Simulation summary

Within OFR2, Pd7Sn (Fm-3m) is found to have a formation energy per atom of -0.3 eV/atom. Within rMS-RPBEl, FeAu8 (I4/mmm) is found to have a net magnetization of 0.4 μB per atom. Within LDA, an ultrathin sheet of HfSnSSe3 (at the lattice parameters of TiSnSSe3) is found to have a mean density of states in a window of roughly ±0.2 eV centred on EF of 0.199 states/eV per atom. Within LDA, HgCdSeTe (R3m) is found to have a volume of 30 Å³ per atom. In4P2BiSb (Pm) (Pm ordered phase, 50% dissimilar pairs) was studied in HSE06, where its calculated band gap Eg equals 0.0 eV. C2N2O6S2 (C2/c) (at 6 GPa) was studied in HSE06+D3(BJ), where its calculated minimum direct band gap equals 5.291 eV. Within PET-MAD-S 1.6+D3(BJ) (machine-learned potential), Sc2In2N3F3 (C2) (remark: without LO-TO splitting) is found to have a maximum zone-center phonon frequency (no LO-TO splitting) of 675 cm⁻¹. Within PBEsol, CuCr2SnO6 (R3) is found to have a net magnetization of 0.5 μB per atom. Within PBEsol, Si7C (Pm) is found to have a volume of 17 Å³ per atom. MgNbCo4Ga2 (P4/mmm) was studied in LAK, where its mean density of states in a window of roughly ±0.2 eV centred on EF equals 0.547 states/eV per atom, its near-EF spin polarization equals 19.60 % and its maximum local spin moment equals 0.730 μ_B. Within PBEsol, FeIr3Ni2 (Cmmm) (on the lattice of FeCo3Ni2) is found to have a bulk elastic modulus of 622 GPa. Within r2SCAN+rVV10, Ca2LiGe3Al4 (P-4m2) is found to have a volume of 20 Å³ per atom. Within PET-OMat-S+D3(BJ) (machine-learned potential), Ga3Al3As2Sb4 (P3m1) (remark: without LO-TO splitting) is found to have a maximum zone-center phonon frequency (no LO-TO splitting) of 359 cm⁻¹. Within r2SCAN, geikielite (MgTiO3) (R-3) (-3% uniaxial strain along [0001]) is found to have a volume of 10 Å³ per atom. In the lab, unstrained MgTiO3 (R-3) shows a volume of 10.25 Å³/atom (diffraction). Within r2SCAN, NbWC2 (Pmm2) (+1% uniaxial strain along [100]) is found to have a first-shell W bond distance (max.) of 2.239 Å and a mean transverse strain ε_trans of -0.202 %. Within r2SCAN, NaLi2CrO4 (I-42m) (at 10 GPa) is found to have a lattice constant a of 4.971 Å, a lattice constant c of 6.236 Å, a density ρ of 3.295 g/cm³, a mean distance to the closest neighbouring atom of 1.826 Å, a shortest Li nearest-neighbour distance of 1.890 Å and a first-shell Li bond distance (max.) of 1.890 Å. Within r2SCAN, Pd2CuSn (Pmmn) is found to have a density ρ of 10.65 g/cm³, a mean distance to the closest neighbouring atom of 2.731 Å, a lattice constant a of 4.578 Å, a b lattice parameter of 5.749 Å, a lattice constant c of 4.682 Å and a minimum distance from Pd to any other atom of 2.728 Å. When Pd2CuSn (cabriite) is measured, the density is 10.7 g/cm³. MgSnBr6 (P312) was studied in PBEsol+D3(BJ), where its polycrystalline shear modulus in the Voigt-Reuss-Hill approximation equals 18.35 GPa, its Young's modulus (Voigt–Reuss–Hill average) equals 47.46 GPa, its elastic stiffness coefficient c11 equals 61.55 GPa, its elastic stiffness coefficient c12 equals 26.87 GPa and its elastic stiffness coefficient c13 equals 26.11 GPa. Sc3Ag2Hg (P4/mmm) was studied in r2SCAN, where its volume equals 20 Å³ per atom. In3TiCu2O6 (C2/m) was studied in PBEsol, where its mean density of states in a window of roughly ±0.4 eV centred on EF equals 0.278 states/eV per atom. Co2Zn2GaSn (Amm2) was studied in PBEsol, where its volume equals 15 Å³ per atom. LaCuPb (P63mc) was studied in vdW-DF-cx, where its mean density of states in a window of roughly ±0.2 eV centred on EF equals 0.218 states/eV per atom. Within HSE06, LaTlS2 (R-3m) (P2/m order with 50% unlike pairs) (remark: doubtful: it includes the strain energy of another functional's geometry) is found to have a ΔE vs. R-3m order of 0.008 meV atom⁻¹. Within HSE06, In2O3 (indium sesquioxide) (Cmc21) (+3% equibiaxial strain in (001)) is found to have a first-shell O bond distance (max.) of 2.114 Å and an out-of-plane strain normal to (001) of -2.494 %. Within PET-MAD-S 1.6 (machine-learned potential), VB3 (R-3m) (+1.6% uniaxial strain along [1-100]) is found to have an E_strained − E_unstrained of 2.853 meV atom⁻¹ and an applied uniaxial stress (σ > 0 for tension) of 7.252 GPa. BaMgAsF (P4/nmm) was studied in MS0, where its volume equals 23 Å³ per atom. ordered In0.75Al0.25P (Cmmm) was studied in SCAN+rVV10, where its mean density of states in a window of roughly ±0.2 eV centred on EF equals 0.449 states/eV per atom. Within r2SCAN+D3(BJ), NbSn2PtS8 (P2/m) is found to have a lattice constant a of 5.742 Å, a b lattice parameter of 7.156 Å, a lattice constant c of 6.313 Å, a density ρ of 5.005 g/cm³, a mean distance to the closest neighbouring atom of 2.452 Å and a conventional unit-cell parameter β of 90.25 °. Within HSE06, epsilon-FeSi (P213) (-4.5% biaxial strain in the (110) plane) is found to have a calculated band gap Eg of 1.4 eV. Experiment gives unstrained FeSi (ε, B20, P213) a band gap of 0.06 eV. Within PBEsol, MgB2O4 (magnesium metaborate) (I4/m) (remark: without LO-TO splitting) is found to have a maximum zone-center phonon frequency (no LO-TO splitting) of 1225 cm⁻¹. Ba5Bi2OSe (P4/mmm) was studied in r2SCAN, where its Debye temperature from elastic constants equals 186.5 K. Within SevenNet-0 (machine-learned potential), RbNa2Au3BiAs (R3m) (remark: doubtful: it relaxed to a cell whose proportions differ from the given one's by over 8%) is found to have a frequency of the lowest Γ-point optical mode (negative values denote imaginary frequencies) of 26.88 cm⁻¹.